- rutile MoO2 (P42/mnm): revPBE magnetic moment per atom 0.67 Bohr magnetons per atom
- zirconium(IV) sulfide (I4₁/amd, #141): DFT-LDA mean atomic volume 22.2 Å^3/atom
- 3C-aluminum nitride, under biaxial strain of +2% in the (111) plane, other dimensions fixed: GGA-PBE hole conductivity effective mass (directional harmonic mean) 0.627 m0, energy difference ΔE with respect to the unstrained lattice 12.71 meV per atom, avg. in-plane stress (+ = tension) 9.213 GPa
- ordered Si₀.₅Ge₂.₅N₄ (I4̄, #82), (001)-plane biaxial strain: +1%: HSE06@PBE theoretical lowest direct bandgap 3.357 eV
- Sn₂Pb₃Se₂Te₃ (I4mm, #107), uniaxial strain ε = -3% along [110]: PET-MAD-S 1.6 (machine-learned potential) energy difference ΔE with respect to the unstrained lattice 10.50 meV per atom, uniaxial stress σ (positive in tension) -3.630 GPa
- delta-tungsten mononitride (P6̄m2, #187): GGA-PBEsol mean atomic volume 10.1 Å^3/atom; vs measured: volume = 10.23 Å³/atom (diffraction)
- VHf₃C₂N₂ (P3m1, #156): PET-OMAD-S (machine-learned potential) mean atomic volume 11.4 Å^3/atom
- CoCr₃As₄ (P2/m, #10): GGA-PBEsol crystal density 7.217 g/cm³, mean distance to the closest neighbouring atom 2.429 Å, unit-cell edge length a 5.380 Å, unit cell dimension b 3.564 Å, c 6.176 Å, conventional unit-cell parameter β 90.08 deg
- SnVSe₄, 2D form, biaxially strained in plane by +0.75%: PW91 magnetic moment per atom 0.15 Bohr magnetons per atom
- CoNi3Si8 (Pmmm), -1% biaxial strain in the (001) plane: GGA-PBEsol electronic density of states near the Fermi level (within about 0.4 eV) 0.207 states/eV per atom
- Ga₂AlIn₃P₆ (P31m, #157): optB86b-vdW hole conductivity effective mass (directional harmonic mean) 0.244 m0
- moissanite-6H (silicon carbide), uniaxial [112̄0] strain of +1%, laterally clamped: GGA-PBE hole conductivity effective mass (directional harmonic mean) 0.621 m0, energy difference ΔE with respect to the unstrained lattice 1.541 meV per atom, uniaxial stress σ (positive in tension) 4.731 GPa; vs measured: unstrained SiC (6H, P63mc): hole mass = 1 m_e
- ordered AlP₀.₆As₀.₄ (I4̄m2, #119): DFT-LDA lowest optical phonon frequency at Γ (imaginary shown as negative) 79.04 cm^-1
- indium(III) antimonide-I: r2SCAN meta-GGA bulk modulus B 43 GPa; vs measured: bulk modulus = 48.3 GPa (zincblende)
- ordered W₀.₇₅Mo₀.₂₅O₃ (I4mm, #107), (001)-plane biaxial strain: -1.2%: GGA-PBEsol (remark: doubtful) hole conductivity effective mass (directional harmonic mean) 1.596 m0
- Ba-122 (Ba-122), under biaxial strain of +3% in the (001) plane, other dimensions fixed: GGA-PBEsol theoretical energy band gap 0.00 eV; vs measured: unstrained BaFe2As2 (phase not stated): band gap = 0 eV (a metal, no gap)
- antimony oxybromide, 2D form: DFT-LDA electron affinity χ 5.51 eV
- ZnSiN2 (P-6m2), at 2 GPa: GGA-PBE electronic density of states near the Fermi level (within about 0.2 eV) 0.378 states/eV per atom, mean carrier speed at the Fermi energy 3.687 10⁵ m/s
- Ga₂Sn₂Te₅ (P3̄m1, #164), constrained to the Ge₂Ga₂Te₅ lattice: rev-vdW-DF2 theoretical energy band gap 0.00 eV
- Ni₂FeCr (P4mm, #99): r2SCAN meta-GGA electronic density of states near the Fermi level (within about 0.2 eV) 0.790 states/eV per atom, mean carrier speed at the Fermi energy 3.191 10⁵ m/s, spin polarisation of the electronic states near the Fermi level -9.07 %, largest on-site spin moment 2.751 μ_B
- silver indium telluride (R3̄m, #166): r²SCAN+D4 mean atomic volume 26.8 Å^3/atom; vs measured: AgInTe2 (I-42d): volume = 33.02 Å³/atom (diffraction)
- TaHfSr₂O₆ (C2/m, #12): GGA-PBE crystal density 7.667 g/cm³, mean distance to the closest neighbouring atom 2.154 Å, unit-cell edge length a 9.994 Å, unit cell dimension b 5.780 Å, c 5.803 Å, conventional unit-cell parameter β 125.4 deg
- B1 yttrium mononitride, (001)-plane biaxial strain: +0.8%: GW (G0W0@PBEsol) theoretical lowest direct bandgap 1.163 eV; vs measured: unstrained YN (Fm-3m): smallest direct gap = 1.45 eV (powder, optical absorption edge)
- 4H-germanium carbide (P6₃mc, #186), starting from the P63mc structure: PET-MAD-S 1.6 (machine-learned potential) ΔEf 0.35 eV atom⁻¹